Compound & Symmetry & System & Theory & Remark & Computed E$_g$ [eV] & experiment \\
\hline
TaNbW$_2$Se$_8$ & Pmm2 & -3.6% biaxial strain in the (010) plane, other dimensions held & DFT (LDA) & - & 0.00 & - \\
Al2PAs & P3m1 & at 1 GPa & DFT-PBE & - & 1.60 & - \\
Mg$_2$CdCaSe$_4$ & Cm & on the lattice of Mg2CdCaS4 & DFT-r2SCAN & - & 2.50 & - \\
Zr$_2$HfO$_6$ & I4/mmm & on the lattice of Zr2TiO6 & DFT-PBEsol & - & 3.51 & - \\
MnZnTe$_2$ & P$\bar{4}$m2 & - & DFT-PBEsol & not the ground state & 0.00 & MnZnTe2 (alloy, F-43m): optical gap = 2.0 eV (UV-vis-NIR absorption edge) \\
CuSnO$_2$ & - & two-dimensional (2D) nanosheet, -0.75% biaxial strain in its plane & PW91 & - & 0.00 & - \\
Cd4S3Se & P3m1 & - & r²SCAN+D4 & - & 1.21 & - \\
GeSi$_3$O$_8$ & P$\bar{4}$ & +1.5% biaxial strain in the (001) plane, other dimensions held & HSE06@PBE & - & 7.12 & - \\
Sc$_3$Al$_2$N$_5$ & C2/m & +1.5% uniaxial strain along [100], other dimensions held & AM05 & - & 0.50 & - \\
Ta$_2$CSi & Pmc2$_1$ & - & RPBE & - & 0.00 & - \\
PbZrO$_3$ & Amm2 & -0.8% biaxial strain in the (010) plane & HSE06@PBE & - & 3.69 & - \\
Cd$_3$ZnS$_4$ & Cm & - & HSE06@PBE & - & 2.22 & - \\
GeSi5C6 & P3m1 & on the lattice of SnSi5C6 & DFT-PBEsol & - & 1.67 & - \\
Al$_4$P$_2$AsSb & Cm & -3% uniaxial strain along [010] & PBE+D3 & - & 0.49 & - \\
AlB$_7$N$_8$ & P$\bar{6}$m2 & at 3 GPa & HSE06@PBE & - & 3.75 & - \\
MoSSe & P-6m2 & -1.5% uniaxial strain along [11-20], other dimensions held & GW (G0W0@PBE) & - & 1.15 & MoSSe (Janus 1H monolayer, P3m1): optical gap = 1.75 eV (monolayer, 77 K, photoluminescence) \\